Computed values

crystal	space group	system	functional	remark	result	measured
WSSe	-	2D sheet	r²SCAN+rVV10	doubtful	electron affinity (EA) 4.15 eV	-
SnSi4C5	Cm	+1% uniaxial strain parallel to [010]	r²SCAN	-	mean atomic volume 11.4 Å³ per atom	-
ZrMoN2	P4/mmm	-	WC	-	electronic density of states near the Fermi level (within about 0.2 eV) 0.623 states/eV per atom; avg. Fermi velocity v_F 4.979 10⁵ m/s	-
Al2GaYO6	Cm	-	RPBE	-	computed min. direct gap 3.447 eV	-
IrCo2NiAl4	P4/mmm	-	LDA	-	computed electronic band gap 0.00 eV	-
FeSi-type MnSi	-	(001) in-plane biaxial strain of -0.5%	PBE	-	electronic density of states near the Fermi level (within about 0.2 eV) 0.608 states/eV per atom; spin polarization near E_F -53.05 %; highest spin magnetic moment among all atomic sites 1.015 μB; elastic strain energy 0.935 meV per atom; average in-plane normal stress (+ tensile, − compressive) -2.245 GPa	unstrained MnSi (B20, P213): ordered moment = 0.4 μB (for Mn, approximate, low-temperature helical phase)
TaSiC2	P3m1	+1.5% uniaxial strain parallel to [0001]	PBE	-	lattice parameter a 3.207 angstrom; length of lattice vector c 16.91 angstrom; theoretical density 7.710 g/cm^3; nearest-neighbor distance averaged over all atoms 1.976 angstrom; minimum first-shell coordination distance d_min of Si 1.925 angstrom; longest Si bond length in the first coordination shell 1.995 angstrom	-
CdCaAsBr	Pmm2	-	revTPSS	-	mean atomic volume 35.4 Å³ per atom	-
In2ScAl2N5	R3m	-	PET-OMat-S (machine-learned potential)	-	ΔE_f -0.79 eV/atom	-
CrAs	Pnma	-	PBEsol	-	highest spin magnetic moment among all atomic sites 1.914 μB	ordered moment = 1.67 μB (MnP type, for Cr, double-helix order)
TaSbO5	I4mm	-	MACE-MPA-0 (machine-learned potential)	-	lowest zone-center optical phonon frequency (negative if imaginary) -151.1 1/cm	-
TiHfBa2O6	Pmm2	external pressure of 3 GPa	PBE	-	mean atomic volume 13.8 Å³ per atom	-
AlCu2Ag	R-3m	-	PBEsol	-	electronic density of states near the Fermi level (within about 0.2 eV) 0.279 states/eV per atom	-
TiN	-	-	PBE	-	elastic stiffness constant C44 164.5 GPa; Poisson's ratio (Voigt–Reuss–Hill average) 0.226; speed of sound (longitudinal, polycrystalline) 9.931 km/s; shear sound speed (polycrystalline) 5.912 km/s; elastic-constant Debye temperature T_D 916.4 K	C44 = 163 GPa (cubic), Poisson's ratio = 0.25, longitudinal speed of sound = 9.4 km/s (Brillouin scattering), transverse speed of sound = 5.72 km/s (Brillouin scattering), Debye temperature = 636 K (rock-salt (B1))
cubic SbK3	-	-	HSE06@PBE	-	computed min. direct gap 1.353 eV	band gap = 1.4 eV (cubic, p-type)
ZnMg2O3	P-3m1	-	PBEsol+D3(BJ)	without LO-TO splitting	highest optical phonon frequency at Γ 628 1/cm	-
MnCd3	P4/mmm	+1.5% shear strain between [100] and [001]	PBE	-	nearest-neighbor distance averaged over all atoms 2.976 angstrom; minimum first-shell coordination distance d_min of Mn 2.976 angstrom; longest Mn bond length in the first coordination shell 3.139 angstrom	-
ZnCu5O6	Amm2	-	r²SCAN	-	theoretical density 6.236 g/cm^3; nearest-neighbor distance averaged over all atoms 1.956 angstrom; lattice parameter a 3.954 angstrom; lattice parameter b 3.803 angstrom; length of lattice vector c 16.96 angstrom; average distance from the Cu site to its 5 nearest neighbors 2.052 angstrom	-
Al3Ga3P2N4	Cm	-	PBEsol	-	mean atomic volume 13.4 Å³ per atom	-
rock-salt NdTe	-	-	PBE	-	mean atomic volume 33.5 Å³ per atom	volume = 30.50 Å³/atom (diffraction)
NiCoPt2Si4	Pm	with the lattice vectors of Pt2PdNiSi4	PBEsol	-	nearest-neighbor distance averaged over all atoms 2.348 angstrom; average distance from the Co site to its 10 nearest neighbors 2.566 angstrom	-
CoFeF2Cl2	Cmmm	-	LDA	-	electronic density of states near the Fermi level (within about 0.2 eV) 1.603 states/eV per atom; spin polarization near E_F 22.54 %; highest spin magnetic moment among all atomic sites 3.353 μB	-
ZnMgO2	P3m1	-	PBE	-	lowest zone-center optical phonon frequency (negative if imaginary) 128.5 1/cm; orientationally averaged electronic relative permittivity ε_r,∞ 3.767; long-wavelength refractive index n_∞ averaged over polarisation directions 1.941	-
Sn2Ge3Si3	Cm	-	r²SCAN	-	computed electronic band gap 0.00 eV	-